DFT results

Q: What does r2SCAN meta-GGA give for Cr₇Ge [P4/mmm, no. 123]?
A: The formation energy from the elements is 0.01 eV atom⁻¹.

Q: What does r2SCAN+rVV10 give for V₃Ga₂S₆ [P-3, no. 147] (spin polarization neglected)?
A: The volume per atom is 16.4 A^3/atom.

Task: estimate the r2SCAN+U result for Ti₂O₃ [C2/c, no. 15].
Answer: volume per atom 10.8 A^3/atom
In experiments on Ti2O3 (R-3c), the volume is 10.53 Å³/atom (diffraction).

Task: estimate the r2SCAN+U+rVV10 result for Sn₂NiO₅ [P6₃/mmc, no. 194].
Answer: net spin moment 0.00 Bohr magnetons per atom

Q: What does r2SCAN meta-GGA give for WInO₃ [P-1, no. 2] (spin polarization neglected)?
A: The mass density is 8.66 g/cm^3 and the cohesive energy (E_coh) is 5.60 eV atom⁻¹.

Task: estimate the HSE06 hybrid DFT result for MoEr₂O₅ [C2/m, no. 12] (remark: 4f levels left out).
Answer: theoretical E_gap 1.24 eV

Q: What does BEEF-vdW give for LaCmAu₂ [P2₁/m, no. 11] (compare: mixture)?
A: The BEEF-vdW formation energy is -0.755 eV atom⁻¹, the standard deviation σ_BEEF of the formation energy E_f is 0.142 eV atom⁻¹, the spread in the energy relative to the mixture of competing phases is 2 meV atom⁻¹ and the ensemble probability of stability against decomposition into its competing phases is 4 %.

Q: What does r2SCAN meta-GGA give for FeZn₂LiS₄ [Pmc2₁, no. 26]?
A: The maximum on-site magnetic moment is 3.45 μ_B, the volume magnetization μ_0M is 0.00 T and the energy of the lowest non-ferromagnetic order relative to the ferromagnetic state is -385 meV per magnetic atom.

Task: estimate the r2SCAN meta-GGA result for Co₈FeBaSi₄ [I4/mcm, no. 140].
Answer: mass density 7.15 g/cm^3, energy relative to the most stable decomposition products 137 meV atom⁻¹, cohesive energy (E_coh) 4.72 eV atom⁻¹ and DOS at the Fermi level 0.46 per eV per atom

Q: What does r2SCAN meta-GGA give for AlPO₄ [P2, no. 3]?
A: The net spin moment is 0.00 Bohr magnetons per atom.

Task: estimate the r2SCAN meta-GGA result for Ga₂CuSi₂ [R-3m, no. 166].
Answer: mass density 5.35 g/cm^3, energy relative to the most stable decomposition products 221 meV atom⁻¹, cohesive energy (E_coh) 3.62 eV atom⁻¹ and DOS at the Fermi level 0.38 per eV per atom

Task: estimate the r2SCAN meta-GGA result for L10 GaMn.
Answer: net spin moment 0.00 Bohr magnetons per atom

Q: What does r2SCAN+rVV10 give for Pr5As2O10Cl [C2/m]?
A: The volume per atom is 16.2 A^3/atom.

Task: estimate the HSE06 hybrid DFT result for Ca3IrO6 [P21/c].
Answer: theoretical E_g^dir 1.84 eV

Task: estimate the r2SCAN meta-GGA result for Ru₂Sr₇O₁₂ [R32, no. 155].
Answer: net spin moment 0.00 Bohr magnetons per atom

Q: What does r2SCAN meta-GGA give for Sr3SnOS4 [Pca21]?
A: The volume per atom is 24.3 A^3/atom.